crystal & space group & case & functional & remark & calculated band gap E$_g$ [eV] & expt. \\
\hline
monoclinic InScSi$_2$O$_7$ & C2 & - & DFT-HSE06 & - & 5.48 & - \\
orthorhombic chromic anhydride (CrO$_3$) & Ama2 & uniaxial strain ε = +3% along [100] & GW (G0W0 from PBE) & - & 3.82 & unstrained CrO3 (Ama2): band gap = 2.0 eV \\
monoclinic AlGa$_3$O$_6$ & Cm & -0.5% biaxial strain parallel to (100) & GLLB-SC & - & 4.81 & Al0.5Ga1.5O3 (alloy, monoclinic beta, C2/m): band gap = 5.15 eV (film, XPS energy loss onset) \\
tetragonal WHf$_3$O$_8$ & P$\bar{4}$m2 & - & DFT-HSE06 & - & 0.00 & - \\
rhombohedral zinc silicon nitride (ZnSiN$_2$) & R3m & - & DFT-PBE & - & 0.74 & - \\
orthorhombic Al$_4$CuNiIr$_2$ & Cmmm & - & DFT (LDA) & - & 0.00 & - \\
GeInScSe4 & #119 & -3% uniaxial deformation along [001] & optB88-vdW & - & 0.00 & - \\
Ru4GeSi3 & R3 & +4.5% biaxial strain in the (11-20) plane, other dimensions held & HSEsol & doubtful: the step to a band edge, which was taken from another method's bands, may not hold here & 0.49 & - \\
orthorhombic AlCu$_2$Ti$_3$ & Pmmn & +2.4% [010] uniaxial strain, lateral dimensions fixed & DFT-r2SCAN & - & 0.00 & - \\
ZnPtSe2 & P-3m1 & - & TPSS & - & 0.00 & - \\
LaSc2S4Cl & P4/mmm & - & DFT-r2SCAN & - & 0.99 & - \\
rock-salt lithium chloride & Fm$\bar{3}$m & - & DFT (LDA) & - & 6.49 & band gap = 9.4 eV (NaCl structure) \\
MoCrO5S & Pm & - & HSEsol & - & 2.16 & - \\
monoclinic SiCO$_4$ & P2 & -1.2% biaxial strain parallel to (010) & HSE06@PBE & - & 8.75 & - \\
moly disulfide (MoS$_2$) & - & two-dimensional crystal, uniaxial Δa/a$_0$ = +1.5%, with a the shortest lattice vector & DFT-PBE & - & 1.53 & - \\
cubic lead(II) titanate & - & - & DFT-HSE06 & - & 2.75 & - \\